DFT results

- K3LaSb2Te6 in C2/m, monoclinic: r²SCAN+rVV10 volume 36.3 Å^3/atom
- PdNpI6 in C2/m, monoclinic: r²SCAN+rVV10 volume 39.1 Å^3/atom
- Ti2FeNi in P4/mmm, tetragonal: r2SCAN volume 13.3 Å^3/atom
- RbAgTiTe3 in P21/m: r²SCAN+rVV10 volume 30.2 Å^3/atom
- Ni7IrPt4 in P-3m1: r2SCAN volume 12.8 Å^3/atom
- SrMnCl6 in C2/c: r²SCAN+U+rVV10 volume 24.3 Å^3/atom
- Co2As2O7 in P-1, triclinic: r²SCAN+U volume 11.8 Å^3/atom [experiment: volume = 11.81 Å³/atom (295 K, diffraction)]
- Fr2CuCr4O14·2H2O in P-1, triclinic: r²SCAN+U volume 15.1 Å^3/atom
- Sc2HfCuAu2Zn3 in Amm2, orthorhombic: r2SCAN volume 17.3 Å^3/atom
- K2CuP3S9 in P21/c: r²SCAN+rVV10 volume 24.7 Å^3/atom
- Cr2MnRh6 in C2/m, monoclinic: r2SCAN volume 13.6 Å^3/atom
- Al10Ge2O19 in Cmc21, orthorhombic: r2SCAN volume 11.2 Å^3/atom